Simulation summary

DFT-r2SCAN predicts that Ni1 Rh1 Sr2 [Amm2, no. 38] has a shear modulus G of 20 GPa and a Young's modulus E of 52 GPa.

DFT-HSE06 predicts that In1 S4 Sc2 [Fd-3m, no. 227] has a theoretical bandgap energy of 0.00 eV.

r2SCANh predicts that Ge23 O48 Ru1 [C2, no. 5] has a ΔE$_{f}$ of -1.71 eV per atom.

DFT-r2SCAN gives Ge1 Ni1 Rh1(1 0 1) [Pnma, no. 62] (NSP calculation) a surface energy of 1.91 J/m².

DFT-r2SCAN gives Ag3 P1 S4 [Pmn2$_{1}$, no. 31] (remark: no self-trapped carrier was found) an E$_{ST}$ (hole) of 0.00 eV.

GW (G0W0@r2SCAN) gives Ba3 La4 O9 [R3, no. 146] (start: r²SCAN) a theoretical bandgap energy of 4.90 eV.

DFT-r2SCAN gives a neutral vacancy on the O sublattice in Fe2 O4 Si1 [R3m, no. 160] a total magnetic moment change ΔM upon vacancy formation of 0.00 μB.

DFT-PBEsol gives LaNbSi [P4/nmm] a ρ of 6.48 g/cc, an energy above the lowest-energy combination of other phases of 51 meV atom⁻¹ and a D(E$_{F}$) of 0.66 per eV per atom.

DFT-r2SCAN predicts that Ga14 O33 Sr12(1 0 0) [I-4, no. 82] has a non-dissociative CH$_{4}$ adsorption energy with the r2SCAN functional of -0.24 eV.

When Zr2Co21B6 (Fm-3m) is measured, the volume is 10.26 Å³/atom (diffraction). DFT-r2SCAN predicts that τ-Zr$_{2}$Co$_{21}$B$_{6}$ has a mean atomic volume of 10.1 Å³ per atom.

DFT-HSE06 gives Cr7 Mn16 O32 Pd1 [P1, no. 1] a ΔE$_{f}$ of -2.03 eV per atom.

DFT-r2SCAN predicts that MnNi3Ge2 [P21/m] has a shear modulus G of 38 GPa and a Young's modulus E of 103 GPa.

r2SCAN+rVV10 predicts that ZrB [R-3m] has a shear modulus G of 95 GPa and a Young's modulus E of 237 GPa.

DFT-HSE06 gives Ca23 Cu1 F48 [Cmmm, no. 65] a ρ of 3.23 g/cc and an energy above the lowest-energy combination of other phases of 15 meV atom⁻¹.

DFT-r2SCAN predicts that MgAl$_{2}$O$_{4}$ spinel has an ε$_{STH}$ − ε$_{VBM}$ of 2.09 eV and an E$_{ST}$ (hole) of 0.673 eV.

r2SCAN+rVV10 gives Ga2SbP [R3m] a B$_{0}$ of 68 GPa.